We ran DD-r2SCANH with spin-orbit coupling on Ta$_{3}$N$_{5}$ (No. 63) (r2SCAN-optimized structure) and found that its computed band gap is 2.27 eV.
Measurements on Li3N (P6/mmm) find a band gap of 2.2 eV (300 K). We ran B3LYP on α-Li$_{3}$N and found that its computed band gap is 2.67 eV.
We ran HSEsol on green phase BaY$_{2}$CuO$_{5}$ and found that its computed band gap is 3.71 eV.
In the lab, YbAs (Fm-3m) shows a band gap of 0 eV (a metal, no gap). When rocksalt YbAs is calculated with revPBE, the computed band gap is 0.00 eV.
In experiments on SnGeS3 (P21/c), the band gap is 2.23 eV. When SnGeS$_{3}$ (No. 14) (at the r2SCAN+rVV10 geometry) is calculated with G₀W₀@r2SCAN, plus r2SCAN's shift by spin-orbit coupling, the computed band gap is 2.54 eV.
Experiment gives KNb3O8 (Cmcm) an optical gap of 3.06 eV (solid-state synthesis, photocatalyst powder). When KNb3O8 (Cmcm) is calculated with vdW-DF-cx, the computed band gap is 2.66 eV.
When rhodochrosite (MnCO3) (R-3c) is calculated with AM05, the computed band gap is 2.20 eV.
When BP (F-43m) is measured, the band gap is 2.0 eV (adamantine, 300 K). When c-BP (r2SCAN-optimized structure) is calculated with an optimally tuned hybrid, the computed band gap is 2.06 eV.